First-principles data

With PBEsol+D3(BJ), we obtain for Se (P21/c) a calculated electronic band gap of 1.18 eV. Measurements on it find an optical gap of 2.39 eV (10 K, optical transmission).